{"formula": "hcp Mg", "xc": "GGA-PBE", "near-Fermi-level density of states (DOS, window half-width ≈ 0.4 eV) [states/eV per atom]": 0.395}
{"formula": "ordered Hf0.5Ti0.5Si(010) surface", "sg": "P2_1/m", "case": "d_slab = 5.6 Å", "xc": "GGA-PBEsol", "near-Fermi-level density of states (DOS, window half-width ≈ 0.2 eV) [states/eV per atom]": 0.522}
{"formula": "wurtzite CdTe", "sg": "P63mc", "case": "(10-10) surface, 7.9 Å film", "xc": "GGA-PBEsol", "surface formation energy [J/m2]": 0.23}
{"formula": "monoclinic WZnO4(001) surface", "case": "d_slab = 10.0 Å", "xc": "HSE06@PBE", "calculated E_g [eV]": 5.11}
{"formula": "zirconium niobium carbide (ZrNbC2)", "sg": "R-3m", "case": "(11-20)-oriented surface, d_slab = 8.0 Å", "xc": "optB88-vdW", "remark": "doubtful: it includes the strain energy of another functional's geometry", "surface formation energy [J/m2]": 3.31}
{"formula": "In4TeSe2S", "sg": "P3m1", "case": "phosphorus atom occupying a tellurium lattice site, substitution level 1/4", "xc": "PBE+D3(BJ)", "remark": "doubtful", "total magnetic moment per cell [μ_B]": 0.325, "largest on-site spin moment [μ_B]": 0.024}
{"formula": "Y3SiF5", "sg": "P-62m", "case": "neutral yttrium vacancy defect, simulation box of 27 atoms", "xc": "GGA-PBE", "remark": "doubtful", "total magnetic moment per cell [μ_B]": 1}
{"formula": "ordered Hf0.5Zr0.5O2(100) surface", "sg": "P2_1", "case": "d_slab = 10.1 Å", "xc": "GGA-PBE", "remark": "doubtful: it includes the strain energy of another functional's geometry", "surface formation energy [J/m2]": 1.71}
{"formula": "alpha-Hg2MoO4", "sg": "C2/c", "xc": "HSE06@PBE", "calculated E_g [eV]": 2.55}
{"formula": "BiInC3N6", "sg": "R3c", "case": "tin atom occupying a bismuth lattice site, substitution level 1/4", "xc": "GGA-PBEsol", "cell parameter a [angstrom]": 6.346, "c-axis lattice parameter [angstrom]": 29.23, "mean distance between the dopant and its 6 nearest neighbours [angstrom]": 2.321, "change in average atomic volume [%]": -2.061}
{"formula": "Sr2CN2Cl2(010) surface", "sg": "C2/m", "case": "d_slab = 8.5 Å", "xc": "r2SCAN+D4", "electron affinity (EA) [eV]": 1.21}
{"formula": "antifluorite Li2S", "sg": "Fm-3m", "case": "(110) surface, 8.1 Å film", "xc": "GGA-PBE", "VBM depth below vacuum [eV]": 5.37}
{"formula": "titanium chromium carbide (TiCrC2)", "sg": "R-3m", "case": "(11-20)-oriented surface, d_slab = 8.8 Å", "xc": "GGA-PBEsol", "remark": "doubtful", "surface formation energy [J/m2]": 3.05}
{"formula": "ordered Hf0.5Zr0.5S2", "sg": "P2/m", "case": "2D form, 1L nanosheet", "xc": "DFT-LDA", "VBM depth below vacuum [eV]": 6.52}
{"formula": "tetradymite-type Bi2Se2Te", "xc": "PBE0@PBE", "calculated E_g [eV]": 1.48, "lab value": "Bi2Se2Te (alloy, R-3m): band gap = 0.25 eV (ARPES at 10-80 K)"}
{"formula": "wurtzite GaAs", "sg": "P63mc", "case": "(11-20) surface, 12.0 Å film", "xc": "GGA-PBEsol", "average nearest-neighbor distance ⟨d_NN⟩ [angstrom]": 2.428, "film thickness measured between the outermost atomic centers [angstrom]": 10.39, "shortest interatomic distance d_min [angstrom]": 2.400}
{"formula": "ThCr2Si2-type Pd2BaAs2", "sg": "I4/mmm", "case": "yttrium atom occupying a barium lattice site, substitution level 1/5", "xc": "r2SCAN+rVV10", "near-Fermi-level density of states (DOS, window half-width ≈ 0.4 eV) [states/eV per atom]": 0.412}
{"formula": "Hg2MgS2Se(11-20) surface", "sg": "P3m1", "case": "d_slab = 4.3 Å", "xc": "PBE+D4", "VBM depth below vacuum [eV]": 6.01}
{"formula": "indium aluminum oxide (InAlO3)", "sg": "R3c", "case": "(11-20)-oriented surface, d_slab = 5.2 Å", "xc": "PBEsol+D3", "VBM depth below vacuum [eV]": 6.47}
{"formula": "lead zinc oxide (PbZnO2)", "sg": "P4mm", "case": "2D form, 2-layer-thick film", "xc": "HSE", "calculated smallest valence-to-conduction band gap at the same k-point [eV]": 3.255}
{"formula": "ReMoS2Te2", "sg": "Imm2", "case": "neutral tellurium vacancy defect (next to 1 Mo and 2 Re), simulation box of 24 atoms", "xc": "r²SCAN", "average outward breathing displacement of the defect's nearest neighbours [angstrom]": 0.062, "maximum host-atom displacement Δr_max [angstrom]": 0.110}
{"formula": "Ti2HfSnS8", "sg": "C222", "xc": "GGA-PBE", "remark": "doubtful", "orientationally averaged effective hole mass (harmonic average) [m_0]": 0.971}
{"formula": "sodium yttrium indium sulfide (Na3YIn2S6)", "sg": "C2/m", "xc": "DFT-LDA", "remark": "doubtful", "CBM effective mass [m_0]": 0.55}
{"formula": "karrooite (Ti2MgO5)", "sg": "Cmcm", "case": "(001)-oriented surface, d_slab = 10.0 Å", "xc": "PW91", "electron affinity (EA) [eV]": 3.87}
{"formula": "magnesium lead oxide (MgPbO2)", "sg": "P4/nmm", "xc": "HSE", "calculated max. energy gap near E_F [eV]": 2.820, "calculated ε(lowest unoccupied) − ε(highest occupied) [eV]": 2.820}
{"formula": "rock-salt ZnO(110) surface", "sg": "Fm-3m", "case": "d_slab = 9.2 Å", "xc": "GGA-PBE", "workfunction [eV]": 5.23, "lab value": "ZnO (P63mc): work function = 4.68 eV"}
{"formula": "majindeite (Mo3Mg2O8)", "xc": "GGA-PBEsol", "remark": "doubtful: the cell's symmetry or starting geometry may have kept it from a lower structure", "heat of formation [eV atom⁻¹]": -2.30}
{"formula": "MgGeO2", "sg": "Pnma", "case": "(001) surface, 10.1 Å film", "xc": "r²SCAN", "calculated E_g [eV]": 2.07}
{"formula": "titanium oxide (TiO2)", "case": "(001) surface slab, ≈14 Å thick, O → S substitution at the outermost O sites", "xc": "GGA-PBEsol", "electron affinity (EA) [eV]": 5.24}
{"formula": "molybdenum nitride (MoN)", "sg": "P6_3/mmc", "case": "neutral nitrogen vacancy defect, 32-atom supercell, N-rich conditions", "xc": "LAK", "remark": "doubtful: it includes the strain energy of another functional's geometry", "E_f [eV]": 1.35}
{"formula": "MnP-type ZrTe(100) surface", "case": "d_slab = 11.1 Å", "xc": "GGA-PBE", "average nearest-neighbor distance ⟨d_NN⟩ [angstrom]": 2.910, "film thickness measured between the outermost atomic centers [angstrom]": 10.62, "shortest interatomic distance d_min [angstrom]": 2.854}
{"formula": "alpha-TiBr3", "xc": "DFT-LDA", "largest on-site spin moment [μ_B]": 0.740}